Within DFT-LDA, C24H16S2 (P21/c) (P = 1 GPa) is found to have an electron effective mass of 2.07 m0. Sr2Mg2AgAu3Zn2 (C2) was studied in r2SCAN meta-GGA, where its calculated E_g equals 0.0 eV. Within HSE06 hybrid DFT, AgRbSn2O3 (R-3m) is found to have an E_onset (α = 10 μm⁻¹) of 2.693 eV, an optical reflectivity at a wavelength of 589 nm of 19.49 %, a RI at 589 nm of 2.561, a k at 589 nm of 0.207, a RI at 193 nm of 1.359 and a k at 193 nm of 0.780. Within optB88-vdW, ordered TaTe1.75S0.25 (Pm) (+4.5% biaxial strain parallel to (001), zero out-of-plane strain) is found to have a mean density of states in a window of roughly ±0.4 eV centred on E_F of 0.595 states/eV per atom. Within HSE06 hybrid DFT, intermetallic LiNbRhAl (F-43m) is found to have a calculated minimum direct band gap of 1.327 eV, a VRH shear modulus G of 96.50 GPa, an E_VRH of 242.9 GPa, an elastic stiffness c11 of 253.2 GPa, an elastic stiffness c12 of 125.0 GPa and an elastic stiffness c44 of 126.9 GPa. Within rev-vdW-DF2, WMoAs2Br2 (P3m1) is found to have a volume per atom of 20 Å³/atom. Within r²SCAN+SOC, Ta2WGe2 (tantalum tungsten germanide) (P4/mbm) ((001) in-plane biaxial strain of +1.5%) is found to have a mean density of states in a window of roughly ±0.2 eV centred on E_F of 0.526 states/eV per atom, an energy difference ΔE with respect to the unstrained lattice of 7.206 meV atom⁻¹ and a mean in-plane stress σ_∥ (positive = tensile) of 4.734 GPa. Within GFN1-xTB (tight binding), Cu7Pb (Fm-3m) (remark: without LO-TO splitting) is found to have a maximum zone-center phonon frequency (no LO-TO splitting) of 174 cm^-1. Within DFT (PBEsol), intermetallic FeCoPd4Ni5 (Cm) ((001) in-plane biaxial strain of +3%) is found to have a total magnetic moment per atom of 0.9 μB per atom. Within DFT (PBEsol), intermetallic Pd8In (I4/mmm) is found to have a volume per atom of 15 Å³/atom. In the lab, unstrained InSe (rhombohedral, R3m) shows a density of 5.59 g/cm³. Within r2SCAN meta-GGA, InSe (indium selenide) (I4/mmm) ((110) in-plane biaxial strain of -2%) is found to have a cell length a of 4.155 Å, a c-axis length of 11.28 Å, a mass density of 6.614 g cm⁻³, a nearest-neighbor distance averaged over all atoms of 2.618 Å, a shortest bond length from In to its first coordination sphere of 2.618 Å and a longest In–X distance (X = first-shell neighbor) of 2.993 Å. Experimentally, C5FeO5 (C2/c) at ambient pressure has a volume of 16.01 Å³/atom (diffraction). Within r²SCAN+D3(BJ), C5FeO5 (C2/c) (at 2 GPa) is found to have a volume per atom of 13 Å³/atom. Within DFT-LDA, intermetallic Sc3PtNi2 (P4/mmm) is found to have a mean density of states in a window of roughly ±0.2 eV centred on E_F of 0.597 states/eV per atom. Within rev-vdW-DF2, Ba2TeSeS2 (Pm) (remark: doubtful: the gap is so narrow that the bands may be inverted) is found to have an orientationally averaged effective hole mass (harmonic average) of 0.490 m0. Within r2SCAN meta-GGA, Ta5Mn4Ir (P4/mmm) (remark: doubtful: two programs disagree under PBEsol) is found to have a mean density of states in a window of roughly ±0.2 eV centred on E_F of 0.581 states/eV per atom. Experiment gives FePt (P4/mmm) an ordered moment of 2.8 μB (for Fe, by neutron diffraction, on a bulk sample). L10 FePt (P4/mmm) (P = 2 GPa) was studied in PBEsol+SOC, where its mean density of states in a window of roughly ±0.2 eV centred on E_F equals 0.659 states/eV per atom, its highest spin moment of any atom equals 2.796 Bohr magnetons and its magnitude of the largest atomic orbital magnetic moment equals 0.061 Bohr magnetons. Within MACE-MPA-0 (machine-learned potential), Mg3HfCo8 (P3m1) is found to have a lowest zone-center optical phonon frequency (negative if imaginary) of 85.44 cm^-1. TiWS3Se (R3m) was studied in r²SCAN+D3(BJ), where its volume per atom equals 19 Å³/atom. Sc3Zr3MnSb2 (scandium zirconium manganese antimonide) (P-62m) was studied in PET-OMat-S (machine-learned potential) (remark: without LO-TO splitting), where its maximum zone-center phonon frequency (no LO-TO splitting) equals 207 cm^-1. Within HSE06 hybrid DFT, Hf6CN2 (P-31m) ((10-10) in-plane biaxial strain of -1%) is found to have a volume per atom of 16 Å³/atom. Within r2SCAN meta-GGA, Nb5Ru (P4/mmm) is found to have a cell length a of 3.240 Å, a c-axis length of 9.816 Å, a mass density of 9.114 g cm⁻³ and a nearest-neighbor distance averaged over all atoms of 2.804 Å. Within r2SCAN meta-GGA, intermetallic CoPd2Ni4 (R3m) is found to have a total magnetic moment per atom of 0.8 μB per atom. Within HSE06 hybrid DFT, MgCdHg2Se4 (magnesium cadmium mercury selenide) (I-42m) (+3% biaxial strain parallel to (110), zero out-of-plane strain) is found to have a calculated E_g of 0.9 eV. Within HSE06 hybrid DFT, Ga6InN2As5 (Cm) is found to have a calculated E_g of 0.4 eV. Cs2TlRhCl6 (cesium thallium rhodium chloride) (Fm-3m) was studied in PET-OMAD-S+D3(BJ) (machine-learned potential), where its VRH shear modulus G equals 12.46 GPa, its E_VRH equals 32.50 GPa, its elastic stiffness c11 equals 70.31 GPa, its elastic stiffness c12 equals 6.33 GPa, its elastic stiffness c44 equals 5.81 GPa and its Poisson's ratio (Hill) equals 0.304. Within DFT (PBEsol), HfTi3Se8 (C2/m) is found to have a volume per atom of 22 Å³/atom. Within r²SCAN+D3(BJ), La2GeCl2 (R-3m) (+2.4% biaxial strain parallel to (0001), zero out-of-plane strain) is found to have an electron effective mass of 0.51 m0. Within MACE-MPA-0 (machine-learned potential), Ag2ZnSiTe4 (I-42m) is found to have a ΔH_f of -0.2 eV atom⁻¹. Within DFT (PBEsol), intermetallic Cd4Pd2GaAl (P-6m2) (+2.4% biaxial strain parallel to (0001), zero out-of-plane strain) (remark: doubtful) is found to have an energy difference ΔE with respect to the unstrained lattice of 14.72 meV atom⁻¹. Pb2Te2Se (Cmcm) was studied in HSE06 hybrid DFT, where its calculated E_g equals 0.0 eV. Zr2Nb2Ge3 (C2/m) was studied in r2SCAN meta-GGA, where its ⟨d⟩ from the Ge site to its 6 NNs equals 2.702 Å. Within PET-OMat-S (machine-learned potential), intermetallic Pd4NiCuGa2 (P4/mmm) (remark: doubtful: the cell is unstable against strain in DFT) is found to have an elastic stiffness c11 of 249.3 GPa, an elastic stiffness c12 of 66.30 GPa, an elastic stiffness c13 of 144.9 GPa, an elastic stiffness c33 of 194.1 GPa and an elastic stiffness c44 of 77.50 GPa.